MACE-MPA-0 (machine-learned potential) gives Au2Ga2SbBi3 in Pm a bulk modulus of 36 GPa.

DFT-PBEsol predicts that RuPdIr2Ge4 in Pm has a ⟨dNN⟩ (Ir site, 6-fold coordination) of 2.525 Å.

RPBE predicts that rock-salt HfC in Fm-3m has an atomic volume of 13 Å3/atom.

HSE06@PBE gives delafossite AgInO2 a computed minimum direct band gap of 2.546 eV. In the lab, it shows a smallest direct gap of 3.0 eV (3-layer polytype, powder, diffuse reflectance).

DFT-PBEsol predicts that Al2Ga2SiO8 in C2/m (remark: doubtful: it includes the strain energy of another functional's geometry) has a ΔHf of -2.5 eV/atom.

DFT-PBEsol gives LiCdP in F-43m (on the lattice of LiZnP) (remark: without LO-TO splitting) a highest-frequency Γ mode without LO–TO splitting of 404 cm-1.

DFT-PBEsol gives Li3As in P6_3/mmc (on the lattice of Li3Sb) a bulk modulus of 15 GPa.

DFT-PBE predicts that MnPtAgPb in F-43m has a net magnetization of 1.1 Bohr magnetons per atom.

WC predicts that LaMg2 in P6_3/mmc has a density of states N(E) averaged over approximately EF ± 0.4 eV of 1.097 states/eV per atom.

DFT-PBE predicts that Cu2GaAlO4 in C2/m (-1.5% biaxial strain in the (001) plane, other dimensions held) (remark: doubtful) has an average of the two in-plane principal stresses (tension taken as positive) of -7.423 GPa.

DFT (LDA) predicts that hcp Ru in P63/mmc has an atomic volume of 13 Å3/atom. Experiment gives it a volume of 13.57 Å³/atom (diffraction).

GW (G0W0@PBE) gives MoSSe in P6_3mc (remark: doubtful) a computed minimum direct band gap of 2.006 eV.